DFT results

[DFT (LDA)] CaMg2Sb2 in P-3m1, +0.75% (0001) biaxial strain: total energy per atom referenced to zero strain = 1.007 meV atom⁻¹, average in-plane stress (σ_xx + σ_yy)/2 (tensile > 0) = 0.779 GPa
[DFT-r2SCAN] Ge3Si3N8 in P-6, +2% biaxial strain in the (0001) plane: softest optical mode frequency at q = 0 (negative if unstable) = 146.9 cm⁻¹
[PET-MAD-S 1.6 (machine-learned potential)] AlBP2 in P3m1: formation energy per atom = -0.28 eV per atom
[DFT-PBEsol] ordered Sn0.25Si0.75C in Pmm2: reciprocal of the direction-averaged inverse hole effective mass = 0.612 m_e, polycrystalline shear modulus in the Voigt-Reuss-Hill approximation = 150.3 GPa, Hill Young's modulus E_H = 359.4 GPa, Poisson's ratio ν_H in the Hill approximation = 0.195, hardness (Vickers, empirical estimate) = 22.70 GPa
[PW91] NiCu2Be in P4/mmm: V/N = 10.7 Å³ per atom
[DFT (LDA)] ordered Ga0.25Al0.75Sb in P-4m2: reciprocal of the direction-averaged inverse hole effective mass = 0.140 m_e
[DFT-PBEsol] B2 ZrRu, at 6 gigapascals: V/N = 16.4 Å³ per atom; vs experimental value: ZrRu (Pm-3m) at ambient pressure: volume 17.16 Å³/atom (diffraction)
[DFT-PBE] Sr2RuSnO6 in P4/mbm: V/N = 13.1 Å³ per atom